First-principles data

* CuPF4 (space group Cmmm), at 12 GPa: LDA calculated energy band gap 0.0 eV
* PbGe4S5 (space group I4/mmm): PET-MAD-S 1.6 (machine-learned potential) heat of formation -0.3 eV/atom
* CrPdOSe (space group Cm), under +3.38% shear between [010] and [100]: LDA calculated energy band gap 0.0 eV
* cubic boron arsenide: GFN1-xTB (tight binding) electron band mass 0.35 mₑ
* BaCrSb2 (space group I4/mmm): PBEsol heat of formation -0.4 eV/atom
* ordered Ta1.5Nb1.5CN2 (space group Cm), ε_biax = +2% in the (001) plane: PBEsol cell parameter a 12.33 angstrom, unit-cell parameter b 3.057 angstrom, lattice constant c 7.429 angstrom, mass per unit volume 11.49 g/cc, mean distance to the closest neighbouring atom 2.180 angstrom, shortest C–neighbor distance in the first coordination shell 2.162 angstrom
* Sn2CoTaO6 (space group Fm-3m): MACE-MPA-0 (machine-learned potential) V/N 13 Å³/atom
* ordered Zr0.5Ti0.5N (space group R-3m), ε_biax = +1.5% in the (0001) plane: PBEsol electronic DOS in a window of about ±0.2 eV centered on the Fermi energy 0.363 states/eV per atom, elastic strain energy 6.753 meV atom⁻¹, average in-plane stress (tensile positive) 6.830 GPa
* ordered Sn0.375Si0.125Ge0.5 (space group P3m1), ε_biax = -1.5% in the (11-20) plane: PBE V/N 27 Å³/atom
* Y2TaNbO8 (space group C2), -1.5% uniaxial strain along [010]: RPBE calculated energy band gap 3.7 eV
* Ga2AlAs3 (space group Imm2), ε_biax = +1% in the (001) plane: PBEsol cell parameter a 4.051 angstrom, unit-cell parameter b 12.15 angstrom, lattice constant c 5.611 angstrom, mass per unit volume 4.705 g/cc, mean distance to the closest neighbouring atom 2.461 angstrom, shortest As–neighbor distance in the first coordination shell 2.460 angstrom
* Ru4HfNbSi4 (space group P4/mmm): PET-OMat-S (machine-learned potential) (remark: without LO-TO splitting) highest optical phonon frequency at Γ 503 1/cm
* Cr2PAs (space group Pmn21): MACE-MPA-0 (machine-learned potential) arithmetic mean of the Voigt and Reuss shear moduli 94.55 GPa, E_VRH 228.1 GPa
* Ca6CoNiTi2O12 (space group R32): PBE (remark: doubtful: it includes the strain energy of another functional's geometry) heat of formation -2.8 eV/atom
* anatase titania (space group I41/amd): PBEsol+U calculated minimum vertical band gap 2.740 eV [measured: smallest direct gap = 3.5 eV (anatase)]
* Na2ZnBr4 (space group Pnma), under biaxial strain of +1.6% in the (001) plane, other dimensions fixed: PBEsol orientationally averaged effective hole mass (harmonic average) 1.121 mₑ, elastic strain energy 0.863 meV atom⁻¹, average in-plane stress (tensile positive) 0.449 GPa
* bismuth selenochloride (space group Pnma): LDA (remark: doubtful) lattice constant c 10.95 angstrom
* Fe3Co5 (space group Pmm2), uniaxial [001] strain of -0.75%: PBE V/N 11 Å³/atom
* α-germanium monotelluride, uniaxial [11-20] strain of +0.5%: PET-MAD-S 1.6 (machine-learned potential) elastic strain energy 0.136 meV atom⁻¹, axial stress under uniaxial loading (tensile positive) 0.307 GPa
* MnP-type vanadium arsenide (space group Pnma): PBE cell parameter a 5.867 angstrom, unit-cell parameter b 3.341 angstrom, lattice constant c 6.272 angstrom, mass per unit volume 6.800 g/cc, mean distance to the closest neighbouring atom 2.436 angstrom, shortest V–neighbor distance in the first coordination shell 2.436 angstrom [measured: a = 5.85, b = 3.366, c = 6.289 Å (powder X-ray diffraction, on the paper's own axes), density = 6.28 g/cm³]
* PdIn (space group Pm-3m), +3% biaxial strain in the (001) plane: LAK (remark: without LO-TO splitting) highest optical phonon frequency at Γ 120 1/cm
* TiSnSe4 (space group P3m1), uniaxial [0001] strain of +0.75%: PBE+D3(BJ) average lateral strain -0.088 %
* SnGePb6 (space group P-42m), -0.75% biaxial strain in the (001) plane: r2SCAN electronic DOS in a window of about ±0.2 eV centered on the Fermi energy 0.217 states/eV per atom, elastic strain energy 0.579 meV atom⁻¹, average in-plane stress (tensile positive) -0.312 GPa
* wurtzite boron phosphide (space group P63mc): MACE-MPA-0 (machine-learned potential) elastic tensor component C44 81.37 GPa, polycrystalline Poisson's ratio ν (Hill average) 0.217, Vickers hardness (empirical model) 15.35 GPa, longitudinal sound speed in the polycrystalline material 9.773 km s⁻¹, transverse acoustic velocity v_T in polycrystalline form 5.877 km s⁻¹, Debye temperature (elastic) 850.4 K [measured: BP (F-43m): Poisson's ratio = 0.19, Vickers hardness = 28 GPa (polycrystal, load 10 N, Vickers microhardness), Debye temperature = 985 K]